{"compound": "orthorhombic Y₂TaPt₄Ge₃", "space_group": "#21", "system": "bismuth substituting for germanium (5-fold site), substituted fraction x = 1/9", "method": "PBEsol", "lattice parameter along the a axis [Å]": 5.992, "lattice parameter b [Å]": 5.801, "cell length c [Å]": 10.86, "mean dopant–neighbour distance over the 5 closest atoms [Å]": 2.737, "volumetric strain based on volume per atom [%]": 2.727}
{"compound": "rhombohedral Fe₃Se₄", "space_group": "#148", "method": "PBEsol", "electronic density of states near the Fermi level (within about 0.4 eV) [states/eV per atom]": 0.698, "DOS spin polarization near E_F [%]": 11.63, "largest on-site spin moment [Bohr magnetons]": 1.441, "experiment": "Fe3Se4 (monoclinic Cr3S4 type, C2/m): ordered moment = 2.27 μB (powder, for Fe, 4.2 K, neutron diffraction)"}
{"compound": "monoclinic ZrU₃S₄Se₄", "space_group": "#6", "method": "PBEsol", "electronic density of states near the Fermi level (within about 0.4 eV) [states/eV per atom]": 1.514, "DOS spin polarization near E_F [%]": 90.56, "largest on-site spin moment [Bohr magnetons]": 1.770, "alloy formation enthalpy from the Pnma parent compounds USSe and ZrSSe [meV per atom]": 27.16}
{"compound": "Sn2STe", "space_group": "Pmc21", "system": "(010) surface, 9.2 Å film", "method": "HSE06", "ionisation energy [eV]": 5.22}
{"compound": "trigonal Si₃CGe₂", "space_group": "#156", "method": "rev-vdW-DF2", "electronic density of states near the Fermi level (within about 0.2 eV) [states/eV per atom]": 0.121}
{"compound": "BaMgAg", "space_group": "I4/mmm", "system": "(100) surface, 9.4 Å film", "method": "PBEsol", "E_surf [J m⁻²]": 0.56}
{"compound": "BaAg₂Al", "system": "thin film exposing the (112̄0) face, thickness ≈ 11 Å, indices referred to the ordered cell", "method": "BLYP", "work function [eV]": 2.49}
{"compound": "Pt8Ni", "space_group": "I4/mmm", "system": "(100) surface, 4.1 Å film", "method": "GAM", "electronic density of states near the Fermi level (within about 0.2 eV) [states/eV per atom]": 2.568, "DOS spin polarization near E_F [%]": -17.77, "largest on-site spin moment [Bohr magnetons]": 0.868}
{"compound": "tetragonal WGe₂", "space_group": "#139", "system": "copper substituting for germanium, substituted fraction x = 1/18", "method": "PET-OMat-S (machine-learned potential)", "energy of substitution [eV]": 0.83}
{"compound": "tetragonal CaTiNbIr₂", "space_group": "#119", "system": "barium substituting for calcium, substituted fraction x = 1/5", "method": "HSE12s", "electronic density of states near the Fermi level (within about 0.4 eV) [states/eV per atom]": 0.542}
{"compound": "CaNiIn4", "space_group": "Cmcm", "system": "(110) surface, 8.5 Å film", "method": "HISS", "remark": "doubtful: it includes the strain energy of another functional's geometry", "E_surf [J m⁻²]": 0.94}
{"compound": "(112̄0) rhombohedral CaZnAsH surface", "space_group": "#166", "system": "t_film = 6.1 Å", "method": "PET-OMat-S (machine-learned potential)", "E_surf [J m⁻²]": 0.61}
{"compound": "cubic TiRhCoSn", "space_group": "#216", "system": "gallium substituting for tin, substituted fraction x = 1/8", "method": "r2SCAN", "remark": "not the ground state", "lattice parameter along the a axis [Å]": 6.188, "mean dopant–neighbour distance over the 8 closest atoms [Å]": 2.617, "volumetric strain based on volume per atom [%]": -1.335}
{"compound": "hexagonal Sc₃Rh₂In₃", "space_group": "#189", "method": "r2SCAN", "lattice parameter along the a axis [Å]": 7.452, "cell length c [Å]": 3.276}
{"compound": "monoclinic ZnSe", "space_group": "#5", "method": "HSE06+D3(BJ)", "calculated electronic band gap [eV]": 1.61, "experiment": "ZnSe (F-43m): band gap = 2.7 eV (p-type)"}
{"compound": "monoclinic ordered Sn₀.₁Ge₀.₉", "space_group": "#8", "system": "indium substituting for germanium (site 4 of 5), substituted fraction x = 1/27", "method": "WC", "remark": "doubtful: it includes the strain energy of another functional's geometry", "energy of substitution [eV]": 0.51}